C9H8N2O (P-1): theory against experiment

Volume. Calculations give 8.905 Å³/atom with r²SCAN+D3(BJ), 9.133 Å³/atom with HSE06+D3(BJ), 9.03 Å³/atom with r²SCAN+rVV10 and 8.88 Å³/atom with rVV10. In the lab it is 9.82 Å³/atom (293 K, diffraction).